Formula; Symmetry; Case; experimental value; Functional; Remark; Result
LiNbRhTl; F-43m; -; -; GGA-PBEsol; -; "directional harmonic mean hole mass ⟨1/mh*⟩⁻¹ 0.300 mₑ; G_VRH 57.46 GPa; modulus of elasticity (Hill average) 152.9 GPa; single-crystal elastic constant C11 198.2 GPa; single-crystal elastic constant C12 126.2 GPa"
AgAu3Cu3In; P-6m2; under 9 GPa; -; optPBE-vdW; -; cell volume per atom 15.6 Å³ per atom
P (phosphorus); Fmmm; under 3 GPa; P (Cmce) at ambient pressure: volume = 19.03 Å³/atom (293 K, diffraction); r²SCAN+rVV10; -; cell volume per atom 14.2 Å³ per atom
TaGe2; Pnma; -; -; MACE-MPA-0 (machine-learned potential); -; "G_VRH 97.49 GPa; modulus of elasticity (Hill average) 245.7 GPa; Poisson's ratio (Voigt–Reuss–Hill average) 0.260; longitudinal wave velocity of the polycrystalline aggregate 5.304 km/s; transverse wave speed cT in a polycrystalline solid 3.021 km/s; elastic-constant Debye temperature TD 389.5 K"
NaHSe (sodium hydrogen selenide); P21/m; -; -; optB86b-vdW; -; effective mass of electrons 0.27 mₑ
ordered Ga0.8Al0.2As; I-4; ε_biax = +1.5% in the (001) plane, all other strains zero; -; r²SCAN; -; "mean distance to the closest neighbouring atom 2.478 Å; shortest Al nearest-neighbour distance 2.478 Å; longest Al–neighbour distance in the first coordination sphere 2.478 Å"
GeSc2Te4; I-4; -; -; WC; -; effective mass of electrons 0.78 mₑ
V5Pb; Cmmm; -; -; LDA; -; cell volume per atom 14.0 Å³ per atom
Lu3O; P63/mcm; in the Sc3O lattice; -; GGA-PBEsol; -; B0 127 GPa
YSiGe; P6/mmm; -; -; r²SCAN; -; formation energy from the elements -0.51 eV atom⁻¹
ClPrSe; P4/nmm; in the PrTeCl lattice; -; GGA-PBEsol; -; highest spin moment of any atom 1.969 μB
F6HgMgNa2; R3; R3-type order, 77% pairs of dissimilar atoms; -; r²SCAN; -; effective mass of electrons 0.72 mₑ
Bi2FeO6Ru; R-3m; -; -; r²SCAN; -; formation energy from the elements -1.20 eV atom⁻¹
CdNi3; I4/mmm; non-spin-polarized; -; r²SCAN; doubtful: it includes the strain energy of another functional's geometry; energy with respect to the ferromagnetically initialized state 39.99 meV per Ni atom
RaAgSF; P4/nmm; -; -; PET-MAD-S 1.6 (machine-learned potential); -; B0 50 GPa
Ga7N2P5; I-4m2; +1.5% uniaxial strain along [001]; -; LDA; -; calculated band gap Eg 0.30 eV
GeSe2 (germanium diselenide); P41212; -; GeSe2 (P21/c): band gap = 2.5 eV (crystalline); evGW@r²SCAN; -; calculated smallest valence-to-conduction band gap at the same k-point 3.055 eV
ordered Ta0.25Nb0.75Pt2; Immm; -; -; SevenNet-l3i5 (machine-learned potential); -; formation energy from the elements -0.71 eV atom⁻¹
Zr3InN; Pm-3m; -; -; GGA-PBEsol; -; cell volume per atom 17.7 Å³ per atom
CoMn2Pd; P4/mmm; -; -; RPA@PBEsol; doubtful: it includes the strain energy of another functional's geometry; formation energy from the elements -0.16 eV atom⁻¹
ScNbO4 (scandium niobate); Cmmm; -; -; SevenNet-l3i5 (machine-learned potential); -; B0 186 GPa
O8ScTa2V; P2; (001)-plane biaxial strain: -3%; -; r²SCAN; -; "highest spin moment of any atom 1.818 μB; E_strain 24.21 meV per atom; mean in-plane stress σ∥ (positive = tensile) -11.36 GPa"
TiTe3 (titanium tritelluride); P4/mmm; in the SnTe3 lattice; -; r²SCAN; doubtful; mean Fermi velocity ⟨vF⟩ 7.385 10⁵ m/s
GdSn3; P4/mmm; -; -; MS0; -; magnetization M 0.00 Bohr magnetons per atom